Relaxed structures from a DFT study of interstitial P in YF3 (Pnma)

They can include metastable forms and reference structures, such as a clean host or a free molecule. Learned potentials proposed many of the starting structures, and made any amorphous part.

A periodic cell (F72PY24, charge -4, net moment 1 μB), relaxed in HSE06:
97
Lattice="6.3732 -6.8609 4.3766 -6.3732 -6.8609 -4.3766 6.3732 0 -8.7532" pbc="T T T"
P 0.009 -6.869 -10.943
Y 2.298 -8.578 -10.691
F 3.057 -5.321 -9.112
Y 5.616 -8.587 -9.013
Y 0.787 -5.28 -8.807
Y 5.604 -1.605 -8.692
F 1.301 -7.65 -8.596
F 3.482 -8.673 -8.358
F 5.187 -3.979 -8.313
F 5.405 -10.707 -8.193
F 5.395 -6.454 -8.16
F -1.055 -6.453 -8.031
F 6.941 -2.703 -7.289
F 2.183 -3.853 -7.171
F 1.993 -10.726 -7.128
F 8.611 -6.451 -7.075
F 8.549 -10.784 -7.046
F 6.532 -8.61 -6.932
F 2.071 -6.251 -6.925
Y 4.094 -12.03 -6.809
F -0.1 -8.679 -6.812
Y 3.991 -5.154 -6.838
Y 2.155 -8.502 -6.568
Y 8.773 -8.594 -6.288
F 6.233 -5.138 -6.194
F 4.154 -7.298 -6.051
F 4.212 -2.966 -6.078
F 3.899 -9.736 -6.023
F -2.214 -7.314 -5.896
F -0.305 -5.203 -5.932
F 5.821 -11.041 -5.83
F 3.749 -0.403 -5.7
F 7.368 -7.295 -4.965
F 1.012 -3.027 -5.025
F 1.052 -9.848 -4.918
F 1.025 -7.352 -4.922
F -3.327 -5.004 -4.887
F 7.361 -3.039 -4.928
F 3.079 -11.883 -4.785
F 7.578 -9.768 -4.811
Y 5.496 -8.727 -4.755
F 3.055 -5.134 -4.76
F 9.278 -5.076 -4.772
Y -0.87 -8.63 -4.6
Y 5.435 -1.648 -4.631
F 11.461 -6.094 -4.53
Y 0.889 -11.981 -4.149
Y 0.842 -5.19 -4.112
Y 7.147 -5.162 -4.113
F -3.058 -8.725 -3.961
F 9.706 -8.428 -4.017
F 5.287 -6.454 -3.876
F 5.275 -3.902 -3.867
F 3.35 -1.885 -3.854
F -1.032 -10.763 -3.831
F 3.497 -8.567 -3.795
F -1.012 -6.476 -3.742
F -0.992 -3.86 -3.725
F 5.415 -10.692 -3.587
F -3.734 -6.487 -3.046
F 2.233 -13.295 -2.851
F 2.199 -10.667 -2.767
F 2.151 -6.498 -2.792
F 8.457 -6.404 -2.803
F 2.131 -3.911 -2.811
F 0.324 -1.687 -2.816
F 0.209 -8.597 -2.569
F 6.444 -8.511 -2.63
Y 3.995 -5.175 -2.495
Y 4.041 -11.98 -2.427
Y -2.216 -5.143 -2.305
Y 8.606 -8.606 -2.072
F 0.118 -11.933 -1.937
Y 2.397 -8.573 -1.878
Y 2.351 -1.77 -1.944
F 6.184 -5.153 -1.803
F -0.053 -5.236 -1.742
F -1.974 -9.886 -1.619
F 4.259 -9.838 -1.56
F -2.063 -7.345 -1.571
F 4.241 -7.251 -1.58
F 4.192 -3.084 -1.601
F -2.166 -3.037 -1.58
F 0.98 -3.057 -0.779
F 1.074 -0.434 -0.717
F 7.405 -7.272 -0.63
F 2.895 -5.185 -0.576
F 1.115 -9.847 -0.505
F 1.103 -7.295 -0.497
Y 5.551 -8.558 -0.26
Y 0.955 -12.101 0.258
F 3.337 -8.615 0.388
Y 0.895 -5.023 0.381
F 5.367 -6.398 0.549
F 2.491 -4.011 1.647
Y 4.234 -5.247 2.193
F 4.322 -7.498 2.553

A periodic cell (F72PY24, charge -5), relaxed in HSE06 with forces of up to 0.16 eV/Å left:
97
Lattice="6.3732 -6.8609 4.3766 -6.3732 -6.8609 -4.3766 6.3732 0 -8.7532" pbc="T T T"
F 2.168 -6.477 -11.566
Y 2.408 -8.547 -10.636
F 2.896 -5.167 -9.365
F 1.104 -7.264 -9.287
Y 5.568 -8.535 -9.034
Y 5.517 -1.741 -8.994
F 3.354 -8.588 -8.389
Y 0.896 -5 -8.379
F -0.966 -6.439 -8.179
F 5.391 -6.374 -8.221
F 5.348 -3.871 -8.235
F 5.383 -13.308 -8.122
F 5.394 -10.696 -8.119
F 8.514 -10.75 -7.192
F 6.718 -8.556 -7.224
F 2.505 -3.975 -7.181
F 8.587 -3.772 -7.157
F 2.243 -6.433 -7.122
F 2.194 -10.755 -7.048
F 0.189 -8.561 -6.952
F 6.593 -1.714 -6.975
Y 4.179 -11.965 -6.668
Y 4.237 -5.206 -6.582
Y 2.421 -8.565 -6.298
Y 8.748 -8.607 -6.343
F 6.497 -5.023 -6.347
F 4.334 -7.456 -6.223
F -0.137 -5.134 -6.203
F 6.354 -12.056 -6.139
F 4.225 -9.857 -5.998
F -2.192 -7.263 -6.033
F 4.392 -2.997 -6.015
F 4.302 -0.458 -5.96
F 10.536 -7.282 -5.885
F 7.448 -7.228 -5.234
F 7.388 -9.866 -5.138
F 1.017 -7.256 -4.976
F 2.868 -5.08 -4.873
F 9.429 -4.946 -4.905
F 1.008 -3.023 -4.934
F 7.505 -2.954 -4.903
F 3.051 -12.16 -4.752
F 1.248 -9.698 -4.779
Y -0.845 -8.695 -4.775
F -3.303 -5.108 -4.766
Y 5.621 -1.712 -4.662
F 5.108 -6.053 -4.55
Y 5.659 -8.381 -4.285
Y 7.335 -5.248 -4.109
Y 0.805 -5.122 -4.117
F 5.177 -10.857 -3.999
F 9.69 -8.692 -4.012
F 3.374 -8.396 -4.029
F -1.053 -6.431 -3.867
F -1.08 -3.881 -3.874
F 3.558 -1.755 -3.907
F -2.844 -8.527 -3.788
F 5.417 -3.812 -3.845
F -0.964 -10.691 -3.641
F 9.062 -6.434 -3.1
F 6.87 -9.641 -2.895
F 2.199 -10.7 -2.782
F 2.123 -6.377 -2.819
F 2.034 -3.837 -2.764
F 2.091 -13.101 -2.557
F 0.07 -8.5 -2.639
Y 4.003 -11.99 -2.48
Y -2.355 -5.148 -2.517
Y 4.212 -5.191 -2.361
F -0.072 -1.811 -2.431
P 6.396 -6.849 -2.199
Y 2.188 -1.629 -2.199
Y 2.247 -8.59 -2.114
Y 8.585 -8.505 -2.04
F -0.167 -5.12 -1.803
F 4.23 -9.801 -1.729
F -0.292 -12 -1.553
F -2.088 -9.806 -1.585
F -2.116 -7.218 -1.588
F -2.161 -3.062 -1.62
F 3.92 -2.859 -1.597
F 5.928 -4.053 -1.507
F 3.736 -7.263 -1.3
F 1.033 -9.858 -0.658
F 1.043 -7.249 -0.656
F 1.035 -0.46 -0.558
F 1.078 -2.963 -0.543
F 3.107 -5.003 -0.389
Y 5.464 -8.447 -0.293
Y 7.139 -5.313 -0.117
F 7.691 -7.642 0.146
Y 0.909 -5.093 0.216
Y 0.857 -12.021 0.256
F 3.373 -8.748 0.509
F 5.352 -6.468 0.834
F 2.263 -6.413 1.486
Y 4.051 -5.088 1.944

A periodic cell (F72PY24, charge -5, net moment 2 μB), relaxed in HSE06:
97
Lattice="6.3732 -6.8609 4.3766 -6.3732 -6.8609 -4.3766 6.3732 0 -8.7532" pbc="T T T"
F 2.169 -6.475 -11.563
Y 2.411 -8.545 -10.64
F 2.91 -5.168 -9.353
F 1.107 -7.259 -9.286
Y 5.575 -8.532 -9.037
Y 5.502 -1.741 -8.988
F 3.349 -8.593 -8.394
Y 0.896 -4.984 -8.387
F -0.96 -6.432 -8.168
F 5.39 -6.373 -8.226
F 5.35 -3.874 -8.245
F 5.372 -13.309 -8.14
F 5.393 -10.692 -8.124
F 8.509 -10.76 -7.185
F 6.707 -8.54 -7.21
F 2.484 -3.972 -7.169
F 8.586 -3.768 -7.151
F 2.239 -6.429 -7.121
F 2.157 -10.762 -7.039
F 0.182 -8.57 -6.954
F 6.59 -1.704 -6.97
Y 4.147 -11.98 -6.706
Y 4.229 -5.191 -6.603
F 6.498 -5.023 -6.363
Y 2.401 -8.564 -6.309
Y 8.745 -8.605 -6.328
F 6.331 -12.066 -6.152
F 4.32 -7.462 -6.236
F -0.131 -5.125 -6.201
F 4.207 -9.863 -6.006
F -2.188 -7.266 -6.034
F 4.402 -2.994 -6.028
F 4.299 -0.432 -5.962
F 7.372 -9.882 -5.16
F 7.423 -7.26 -5.153
F 1.011 -7.263 -4.986
F 2.889 -5.089 -4.855
F 9.446 -4.922 -4.915
F 1.026 -3.056 -4.917
F 7.499 -2.941 -4.903
F 1.256 -9.707 -4.772
Y -0.844 -8.712 -4.768
F -3.297 -5.102 -4.762
F 3.073 -12.141 -4.733
Y 5.607 -1.693 -4.674
F 5.12 -6.056 -4.584
Y 5.603 -8.431 -4.358
Y 7.286 -5.203 -4.147
Y 0.818 -5.141 -4.105
F 5.168 -10.848 -4.005
F 9.672 -8.691 -4.035
F 3.351 -8.415 -4.047
F -1.056 -6.436 -3.869
F -1.074 -3.893 -3.875
F 5.397 -3.778 -3.862
F 3.535 -1.746 -3.923
F -2.857 -8.528 -3.801
F -0.948 -10.674 -3.619
F 9.042 -6.432 -3.142
F 6.845 -9.6 -2.92
F 2.217 -10.694 -2.774
F 2.126 -6.403 -2.817
F 2.023 -3.84 -2.751
F 0.094 -8.49 -2.626
F 2.105 -13.095 -2.545
Y 4.023 -11.992 -2.469
Y -2.358 -5.15 -2.514
Y 4.254 -5.219 -2.424
F -0.073 -1.812 -2.416
P 6.398 -6.849 -2.2
Y 2.195 -1.643 -2.176
Y 2.277 -8.576 -2.075
Y 8.545 -8.477 -1.978
F -0.163 -5.131 -1.808
F 4.266 -9.795 -1.738
F -0.281 -12.015 -1.567
F -2.083 -9.796 -1.593
F -2.116 -7.22 -1.591
F -2.16 -3.068 -1.625
F 3.94 -2.862 -1.609
F 5.953 -4.095 -1.482
F 3.754 -7.264 -1.258
F 1.034 -9.863 -0.654
F 1.054 -7.247 -0.638
F 1.036 -0.461 -0.553
F 1.077 -2.96 -0.533
F 3.127 -5.004 -0.366
Y 5.511 -8.492 -0.253
Y 7.194 -5.264 -0.045
F 7.678 -7.641 0.182
Y 0.924 -5.093 0.21
Y 0.851 -12.024 0.259
F 3.356 -8.774 0.518
F 5.377 -6.435 0.753
F 2.245 -6.415 1.521
Y 4.055 -5.09 1.929
F 4.182 -7.28 2.832

A periodic cell (F72PY24, charge +5), relaxed in DD-RSH-CAM:
97
Lattice="6.3732 -6.8609 4.3766 -6.3732 -6.8609 -4.3766 6.3732 0 -8.7532" pbc="T T T"
F 2.09 -6.441 -11.528
Y 2.194 -8.597 -10.916
F 3.969 -9.898 -10.385
Y 5.434 -8.754 -9.313
F 1.147 -7.345 -9.257
F 3.039 -4.992 -9.088
Y 5.52 -1.557 -9.019
Y 0.852 -5.254 -8.447
F -0.975 -6.498 -8.167
F 5.527 -3.996 -8.211
F 5.315 -10.668 -8.109
F 3.726 -8.418 -7.994
F 5.545 -6.442 -7.829
F 7.72 -6.393 -7.213
F 2.403 -10.634 -7.081
F 6.583 -8.298 -7.098
F 1.999 -3.727 -7.075
F 8.512 -10.795 -7.048
F 0.252 -8.67 -6.973
F 2.367 -6.372 -7.012
Y 3.843 -4.743 -6.975
F 6.415 -1.651 -6.969
Y 4.177 -11.935 -6.551
P 6.373 -6.835 -6.545
Y 2.375 -8.551 -6.227
F -0.093 -5.157 -6.204
F 6.33 -12.02 -6.121
Y 8.902 -8.928 -6.115
F -2.131 -7.317 -6.079
Y 2.382 -1.56 -6.078
F 6.162 -5.373 -5.992
F 4.233 -2.876 -6.042
F 5.025 -7.278 -5.877
F 4.281 -0.369 -5.938
F 4.29 -9.716 -5.725
F 7.2 -7.229 -5.26
F 9.019 -5.253 -5.096
F 1.024 -7.271 -4.959
F 7.43 -3.003 -4.981
F 1.086 -9.846 -4.892
F 7.217 -9.675 -4.879
F -5.4 -7.174 -4.922
F 3.089 -5.091 -4.768
Y -0.833 -8.606 -4.725
F -3.352 -5.109 -4.743
F 1.111 -2.941 -4.714
F 3.038 -11.987 -4.649
Y 5.586 -1.69 -4.603
Y 0.832 -5.144 -4.19
F -3.04 -8.545 -4.064
Y 0.831 -11.926 -3.988
F 9.705 -8.679 -4.002
F 3.174 -8.323 -3.986
F -1.113 -3.87 -3.999
F 3.351 -1.701 -3.97
Y 5.272 -8.802 -3.898
F -1.067 -6.467 -3.935
F 5.351 -3.867 -3.877
F 5.334 -10.948 -3.839
F -1.088 -10.686 -3.821
F 11.598 -6.326 -3.833
Y 7.31 -4.917 -3.777
F 5.544 -6.438 -3.67
F 8.619 -6.359 -2.713
F 2.129 -13.215 -2.634
F 2.177 -10.66 -2.633
F 0.086 -8.654 -2.608
F 2.115 -6.344 -2.636
Y -2.384 -5.251 -2.635
Y 4.097 -5.146 -2.485
F 0.091 -1.653 -2.509
Y 4.027 -12.057 -2.382
F 2.025 -3.963 -2.404
F 6.636 -8.519 -2.311
F -0.264 -5.153 -2.025
Y 2.345 -1.614 -1.954
F 4.346 -9.709 -1.932
Y 2.274 -8.525 -1.852
F -0.253 -11.863 -1.74
F 4.256 -7.328 -1.701
F 6.285 -5.018 -1.729
F 4.195 -3.011 -1.704
F -2.247 -7.312 -1.624
F -2.001 -3.084 -1.638
F 0.828 -7.234 -0.666
F 1.02 -9.804 -0.459
F 1.037 -2.723 -0.497
F 7.438 -7.205 -0.401
F 3.197 -5.348 -0.351
Y 1.1 -4.869 -0.438
Y 5.54 -8.527 -0.146
Y 0.785 -11.981 0.266
F 3.282 -8.581 0.431
F 5.348 -6.4 0.622
F 2.082 -3.955 1.388
Y 3.996 -5.12 1.891
F 4.004 -7.3 2.676

A periodic cell (F72PY24, charge +4, net moment 1 μB), relaxed in DD-RSH-CAM with forces of up to 0.28 eV/Å left:
97
Lattice="6.3732 -6.8609 4.3766 -6.3732 -6.8609 -4.3766 6.3732 0 -8.7532" pbc="T T T"
F 2.097 -6.447 -11.53
Y 2.228 -8.584 -10.854
Y 5.448 -8.722 -9.279
F 1.075 -7.311 -9.318
F 3.05 -5.043 -9.079
Y 5.532 -1.546 -8.997
Y 0.827 -5.167 -8.482
F 5.252 -13.187 -8.205
F 3.572 -8.458 -8.168
F -1.011 -6.427 -8.207
F 5.311 -10.663 -8.147
F 5.545 -4.175 -8.147
F 5.586 -6.62 -7.729
F 7.792 -6.363 -7.229
F 6.851 -8.375 -7.08
F 2.094 -6.332 -7.09
F 2.052 -3.765 -7.064
F 8.539 -10.805 -7.04
F 2.388 -10.622 -7.047
F 0.211 -8.618 -6.972
F 6.443 -1.68 -6.983
Y 3.838 -4.969 -6.84
Y 4.152 -11.937 -6.601
P 6.533 -6.904 -6.461
F 6.308 -11.975 -6.164
Y 2.403 -8.47 -6.248
F -0.161 -5.116 -6.162
Y 8.961 -8.947 -6.088
F -2.136 -7.308 -6.09
Y 2.388 -1.642 -6.134
F 4.251 -2.962 -6.048
F 4.27 -0.401 -5.971
F 6.248 -5.413 -5.942
F 4.36 -9.663 -5.834
F 4.07 -7.023 -5.816
F 7.549 -7.19 -5.213
F 9.155 -5.139 -5.024
F 7.431 -2.98 -4.962
F 1.068 -9.841 -4.921
F 7.253 -9.69 -4.876
F 1.03 -7.256 -4.919
F -5.386 -7.172 -4.936
F 3.051 -11.957 -4.682
Y -0.82 -8.601 -4.737
F -3.351 -5.118 -4.74
F 3.007 -4.967 -4.656
F 1.083 -2.944 -4.741
Y 5.566 -1.674 -4.606
Y 0.795 -5.137 -4.162
Y 5.26 -8.67 -4.058
F -3.052 -8.546 -4.064
Y 0.848 -11.93 -4.031
F 9.733 -8.654 -3.985
F 3.337 -1.724 -3.986
F 3.129 -8.51 -3.908
F -1.089 -6.475 -3.926
F -1.119 -3.863 -3.93
F 5.362 -3.868 -3.867
F 5.311 -10.834 -3.813
F -1.067 -10.696 -3.849
Y 7.335 -4.907 -3.795
F 5.574 -6.44 -3.742
F 2.138 -13.231 -2.679
F 8.624 -6.36 -2.724
F 2.146 -10.693 -2.628
F 0.084 -8.653 -2.591
F 2.133 -6.366 -2.647
Y -2.382 -5.255 -2.595
Y 4.072 -5.139 -2.496
F 0.109 -1.648 -2.533
Y 4.025 -12.017 -2.392
F 6.615 -8.561 -2.394
F 2.006 -3.966 -2.369
F -0.247 -5.191 -2.015
Y 2.344 -1.616 -1.951
F 4.296 -9.721 -1.813
Y 2.293 -8.547 -1.842
F 6.281 -5.041 -1.76
F -0.236 -11.881 -1.747
F -2.325 -9.867 -1.692
F 4.28 -7.31 -1.731
F 4.192 -3.01 -1.71
F -2.213 -7.293 -1.631
F -1.942 -3.106 -1.572
F 0.848 -7.233 -0.663
F 1.03 -9.817 -0.462
F 7.444 -7.223 -0.472
F 1.004 -2.735 -0.496
Y 1.08 -4.878 -0.392
F 3.198 -5.338 -0.343
Y 5.546 -8.538 -0.188
Y 0.803 -11.977 0.259
F 3.308 -8.564 0.464
F 5.368 -6.403 0.598
F 2.109 -3.93 1.415
Y 4.031 -5.104 1.884
F 4.04 -7.285 2.689

A periodic cell (F72PY24, charge +3), relaxed in DD-RSH-CAM:
97
Lattice="6.3732 -6.8609 4.3766 -6.3732 -6.8609 -4.3766 6.3732 0 -8.7532" pbc="T T T"
F 2.122 -6.433 -11.486
Y 2.278 -8.572 -10.758
Y 5.517 -8.714 -9.265
F 1.047 -7.308 -9.31
F 3.042 -5.054 -9.086
Y 5.548 -1.587 -8.983
Y 0.787 -5.133 -8.505
F 3.472 -8.519 -8.292
F 5.303 -13.216 -8.205
F 5.344 -10.675 -8.197
F -1.027 -6.41 -8.196
F 5.514 -4.157 -8.163
F 5.484 -6.687 -7.785
F 6.872 -8.525 -7.279
F 8.494 -3.998 -7.245
F 2.287 -10.644 -7.051
F 7.667 -6.44 -7.118
F 2.033 -6.319 -7.13
F 2.024 -3.748 -7.089
F 8.547 -10.763 -7.036
F 0.172 -8.583 -6.972
F 6.491 -1.705 -6.975
Y 3.799 -4.963 -6.848
Y 4.112 -11.934 -6.709
P 6.333 -7.014 -6.437
Y 2.355 -8.489 -6.299
F 6.266 -11.967 -6.172
Y 2.366 -1.634 -6.17
Y 8.901 -8.816 -6.105
F -2.151 -7.295 -6.053
F -0.179 -5.1 -6.141
F 6.081 -5.416 -5.976
F 4.233 -2.961 -6.048
F 4.276 -0.41 -5.985
F 4.327 -9.67 -5.942
F 3.948 -7.013 -5.866
F 7.431 -3.01 -4.958
F 1.057 -9.814 -4.931
F 7.258 -9.727 -4.917
F 1.028 -7.257 -4.922
F -5.351 -7.189 -4.926
F 7.768 -7.147 -4.94
F 9.368 -5.054 -4.851
F 1.07 -2.941 -4.766
F 3.067 -11.954 -4.737
Y -0.835 -8.579 -4.703
F -3.342 -5.124 -4.729
F 2.989 -4.936 -4.685
Y 5.554 -1.692 -4.616
Y 5.353 -8.608 -4.252
Y 0.875 -11.941 -4.09
Y 0.804 -5.13 -4.142
F 9.77 -8.662 -3.95
F -3.04 -8.556 -3.999
F 3.336 -1.725 -3.981
F 3.223 -8.54 -3.918
F -1.074 -6.45 -3.887
Y 7.338 -5.025 -3.888
F -1.09 -3.851 -3.872
F 5.378 -3.868 -3.851
F 5.294 -10.764 -3.793
F -1.034 -10.705 -3.849
F 5.484 -6.424 -3.749
F 2.149 -13.231 -2.706
F 2.166 -10.698 -2.7
F 2.169 -6.376 -2.696
F 8.615 -6.353 -2.653
F 0.105 -8.624 -2.598
Y -2.371 -5.203 -2.548
Y 4.084 -5.127 -2.486
F 0.123 -1.66 -2.523
Y 4.024 -11.992 -2.395
F 6.572 -8.555 -2.447
F 2.024 -3.972 -2.38
F -0.231 -5.164 -1.955
Y 2.333 -8.547 -1.882
Y 2.342 -1.618 -1.947
F 6.29 -5.071 -1.788
F -0.185 -11.907 -1.748
F -2.248 -9.844 -1.725
F 4.236 -9.772 -1.663
F 4.264 -7.297 -1.678
F 4.189 -2.994 -1.682
F -2.16 -7.26 -1.601
F -1.999 -3.053 -1.569
F 0.907 -7.202 -0.681
F 1.072 -9.859 -0.564
F 7.433 -7.244 -0.483
F 1.034 -2.77 -0.48
F 3.202 -5.317 -0.321
Y 1.08 -4.911 -0.303
Y 5.53 -8.536 -0.191
Y 0.838 -11.974 0.271
F 3.322 -8.505 0.505
F 5.389 -6.393 0.604
Y 4.086 -5.098 1.924
F 4.086 -7.244 2.72

A periodic cell (F72PY24, charge +2, net moment 1 μB), relaxed in DD-RSH-CAM with forces of up to 0.14 eV/Å left:
97
Lattice="6.3732 -6.8609 4.3766 -6.3732 -6.8609 -4.3766 6.3732 0 -8.7532" pbc="T T T"
Y 2.359 -8.72 -10.413
F 4.11 -7.231 -10.296
F 1.088 -7.274 -9.303
F 3.063 -5.123 -9.098
Y 5.563 -8.519 -9.01
Y 5.459 -1.679 -8.887
Y 0.894 -5.128 -8.483
F 3.334 -8.602 -8.34
F 5.246 -10.652 -8.168
F -1.021 -6.422 -8.25
F 5.362 -6.381 -8.229
F 5.352 -3.864 -8.215
F 8.663 -11.003 -7.168
F 2.149 -10.724 -7.096
F 2.185 -6.423 -7.105
F 8.538 -6.417 -7.118
F 2.16 -3.863 -7.087
F 8.56 -3.83 -7.073
F 6.557 -8.572 -6.985
F 0.163 -8.597 -6.929
F 6.541 -1.727 -6.874
Y 3.972 -11.989 -6.797
Y 4.059 -5.131 -6.801
Y 2.407 -8.578 -6.293
Y 8.727 -8.556 -6.315
F -0.108 -5.085 -6.267
Y 2.334 -1.718 -6.307
F 6.269 -12.004 -6.222
F 6.244 -5.123 -6.147
F 4.235 -9.846 -6.005
F 4.27 -7.301 -6.042
F 4.248 -2.978 -6.042
F 4.207 -0.433 -6.016
F -1.849 -7.007 -5.819
F 7.463 -9.862 -4.978
F -3.593 -5.368 -4.982
F 1.144 -9.91 -4.917
F 1.113 -7.33 -4.948
F 7.417 -7.294 -4.92
F 1.034 -2.982 -4.885
F 3.059 -11.981 -4.751
F 3.062 -5.152 -4.8
F 9.35 -5.119 -4.783
F 7.366 -3.019 -4.821
Y -0.638 -8.685 -4.693
Y 5.561 -8.551 -4.66
Y 5.514 -1.717 -4.651
P -3.287 -7.059 -4.51
Y 0.885 -5.177 -4.221
Y 0.824 -12.044 -4.098
Y 7.188 -5.166 -4.064
F 3.385 -8.59 -3.963
F 3.33 -1.732 -4.048
F -1.024 -10.748 -3.899
F 5.389 -10.705 -3.921
F 9.669 -8.557 -3.943
F -1.081 -3.971 -3.866
F 5.328 -6.422 -3.811
F 11.586 -6.359 -3.781
F 5.287 -3.851 -3.771
F -2.689 -8.533 -3.633
F -0.817 -6.459 -3.605
F -4.306 -6.767 -3.115
F 2.258 -13.34 -2.808
F 2.165 -6.434 -2.769
F 2.139 -3.933 -2.781
Y 4.064 -11.906 -2.67
F 2.126 -10.757 -2.724
F 8.485 -6.409 -2.681
F -0.024 -1.834 -2.689
F 0.193 -8.648 -2.593
F 6.511 -8.592 -2.58
Y 4.018 -5.15 -2.428
Y -2.105 -5.069 -2.194
Y 2.067 -1.803 -2.242
Y 2.333 -8.564 -1.945
F -0.198 -11.883 -1.792
F 6.199 -5.138 -1.756
F 4.192 -9.899 -1.669
F -0.021 -5.01 -1.676
F -2.101 -9.865 -1.578
F 4.198 -7.299 -1.631
F -2.163 -2.95 -1.58
F 4.07 -2.752 -1.602
F 0.661 -0.297 -0.765
F 1.043 -7.274 -0.567
F 1.028 -9.834 -0.479
F 7.398 -7.337 -0.493
F 1.066 -2.846 -0.513
F 3.039 -5.101 -0.391
Y 5.476 -8.606 -0.329
Y 0.621 -11.892 0.295
Y 0.89 -5.1 0.333
F 3.324 -8.62 0.398
F 5.335 -6.438 0.574
Y 4.038 -5.161 1.944
F 4.193 -7.284 2.779

A periodic cell (F72PY24, net moment 1 μB), relaxed in DD-RSH-CAM with forces of up to 0.11 eV/Å left:
97
Lattice="6.3732 -6.8609 4.3766 -6.3732 -6.8609 -4.3766 6.3732 0 -8.7532" pbc="T T T"
F 2.262 -6.37 -11.452
Y 2.506 -8.534 -10.451
Y 5.472 -1.606 -9.343
F 0.972 -7.312 -9.231
F 2.951 -5.237 -9.175
Y 5.605 -8.604 -8.98
Y -0.959 -8.507 -8.602
Y 0.808 -5.142 -8.509
F 5.146 -4.188 -8.495
F 3.409 -8.555 -8.296
F 5.361 -10.751 -8.174
F 5.384 -6.546 -8.126
F -1.078 -6.351 -8.149
F 7.173 -1.391 -7.349
F 2.084 -3.902 -7.183
F 8.505 -10.723 -7.097
F 2.108 -6.475 -7.091
F 8.451 -6.368 -7.116
F 8.512 -3.807 -7.087
F 2.167 -10.745 -7.04
F 6.517 -8.608 -6.957
Y 3.964 -5.228 -6.879
Y 4.009 -12.025 -6.811
F 0.189 -8.567 -6.772
P 5.761 -2.181 -6.791
Y 8.65 -8.553 -6.335
F 6.195 -12.058 -6.16
Y 2.372 -8.607 -6.205
F 6.153 -5.086 -6.186
F -0.172 -5.148 -6.122
F 4.25 -9.858 -6.001
F -2.118 -7.319 -6.032
F 4.205 -7.308 -5.982
F 4.01 -3.085 -6.017
F 4.019 -0.387 -5.876
F -5.354 -7.195 -5.093
F 7.351 -7.272 -4.965
F 1.038 -2.976 -4.972
F 7.362 -9.845 -4.94
F 3.013 -11.936 -4.777
F 1.058 -9.848 -4.838
F 1.063 -7.295 -4.833
F 3.002 -5.174 -4.799
F -3.345 -5.127 -4.776
F 9.403 -5.115 -4.805
F 7.569 -2.972 -4.749
Y -0.829 -8.558 -4.556
Y 5.522 -8.564 -4.634
F 9.589 -8.542 -4.153
Y 7.223 -5.104 -4.153
Y 0.856 -12.001 -4.102
Y 0.857 -5.13 -4.097
F 3.341 -8.584 -3.964
F -2.98 -8.565 -3.918
F 11.687 -6.445 -3.857
F 3.269 -1.75 -3.858
F -1.038 -10.71 -3.824
F 5.329 -10.707 -3.802
F -1.054 -6.407 -3.827
F 5.339 -6.388 -3.821
F -1.023 -3.849 -3.839
F 5.338 -3.848 -3.803
F 2.201 -13.271 -2.767
F 8.484 -6.409 -2.812
F 2.148 -10.716 -2.69
F 2.186 -6.413 -2.707
F 2.178 -3.862 -2.716
F 0.173 -1.7 -2.663
F 6.488 -8.558 -2.609
F 0.175 -8.577 -2.536
Y 4.019 -11.959 -2.403
Y -2.311 -5.118 -2.425
Y 4.043 -5.144 -2.429
Y 8.656 -8.563 -2.035
Y 2.359 -8.557 -1.903
F -0.083 -5.176 -1.855
Y 2.359 -1.714 -1.856
F -0.188 -11.981 -1.777
F 6.207 -5.114 -1.754
F -2.184 -2.933 -1.773
F -2.084 -9.851 -1.602
F 4.229 -9.825 -1.639
F -2.041 -7.277 -1.583
F 4.244 -7.285 -1.648
F 4.26 -2.961 -1.64
F 7.41 -7.286 -0.598
F 0.938 -2.985 -0.6
F 1.074 -9.861 -0.512
F 1.068 -7.297 -0.53
F 3.028 -5.104 -0.379
Y 5.543 -8.56 -0.302
Y 0.852 -12.02 0.285
Y 0.799 -5.132 0.251
F 3.327 -8.542 0.368
F 5.35 -6.405 0.533
Y 3.996 -5.088 1.877
F 4.141 -7.219 2.611
